BeZnS2 (Pmn21, orthorhombic), (010) slab, 14.5 Å film by GLLB-SC -> calculated smallest valence-to-conduction band gap at the same k-point 4.920 eV
CuHfNS (R-3m, rhombohedral), (11-20) slab, 5.4 Å film by DFT-PBEsol -> calculated smallest valence-to-conduction band gap at the same k-point 0.754 eV
KBaSb (F-43m, cubic), (110) slab, 8.6 Å film by LAK -> calculated smallest valence-to-conduction band gap at the same k-point 0.923 eV
Cs2Li3At5 (C2/m, monoclinic), (010) slab, 4.8 Å film by HSEsol -> calculated smallest valence-to-conduction band gap at the same k-point 4.380 eV
KNa2P (Pmmn, orthorhombic), (100) slab, 9.8 Å film by HSE12 -> calculated smallest valence-to-conduction band gap at the same k-point 1.069 eV
Rb2HOBr (P21/m, monoclinic), (010) slab, 8.8 Å film by DFT (LDA) -> calculated smallest valence-to-conduction band gap at the same k-point 3.082 eV
SrNiTeO6 (P312, trigonal), (11-20) slab, 10.0 Å film by HISS (remark: doubtful: the cells may be in different spin or electronic states, so their differences needn't come from the stated change) -> calculated smallest valence-to-conduction band gap at the same k-point 2.875 eV
BiSBr (P21/m) by HISS -> calculated smallest valence-to-conduction band gap at the same k-point 2.833 eV, harmonic average of the effective mass of holes over crystal directions 1.456 m_0 [observed: BiSBr (Pnma): smallest direct gap = 2.25 eV (nanostructure, optical absorption)]
BaTiS4 (C2/c), (110) surface, 12.7 Å film by DFT-HSE06 -> calculated smallest valence-to-conduction band gap at the same k-point 2.349 eV
Sn3GeSSe7 (Cm, monoclinic) by HISS -> calculated smallest valence-to-conduction band gap at the same k-point 1.444 eV, harmonic average of the effective mass of holes over crystal directions 0.390 m_0
Mg2ZrO4 (C2/m, monoclinic), (010) slab, 5.0 Å film by HISS+SOC -> calculated smallest valence-to-conduction band gap at the same k-point 2.841 eV
Pb2SnS3, film, in (100) orientation,, about 8 Å thick ({110} on the underlying cubic axes), with Hg for the outermost Pb by DFT-HSE06 -> calculated smallest valence-to-conduction band gap at the same k-point 0.995 eV